DFT results

Ti₄O₅ in I4/m, uniaxially strained by +2% along [001] by DFT (PBEsol) => volume per atom 10 Å³ per atom
Li₆PO₅I in F-43m by MS0 => volume per atom 11 Å³ per atom
Al₂CdGeO₆ in P-3m1 by r2SCAN+D3(BJ) => volume per atom 11 Å³ per atom
GaAuSr in Pnma by DFT (PBEsol) => volume per atom 23 Å³ per atom
orthorhombic perovskite TiMgO₃ in Pnma by DFT (PBEsol) => volume per atom 10 Å³ per atom [measured: TiMgO3 (R-3): volume = 10.26 Å³/atom (diffraction)]
Ag₂CuAu₉ in Cmmm, at 16 GPa by hybrid DFT (HSE06) => volume per atom 16 Å³ per atom
BaCa2CuSi2O8 in P-3m1 by MACE-MPA-0 (machine-learned potential) => volume per atom 13 Å³ per atom
CdBH5 in C2/c, -0.5% biaxial strain in the (001) plane by hybrid DFT (HSE06) => volume per atom 10 Å³ per atom